Calculated properties

compound, measured, method, density of states within about 0.2 eV of the Fermi level [states/eV per atom], mean Fermi velocity [10⁵ m/s], shear modulus (Hill average) [GPa], Young's modulus (Hill average) [GPa], elastic constant C11 [GPa], elastic constant C12 [GPa]
zinc-blende cupric oxide, "CuO (C2/c): shear modulus 47 GPa (polycrystal, measured elastic data extrapolated to full density), Young's modulus 125 GPa (polycrystal, measured elastic data extrapolated to full density)", r2SCAN meta-GGA, 1.129, 2.874, 18.43, 53.24, 167.8, 154.8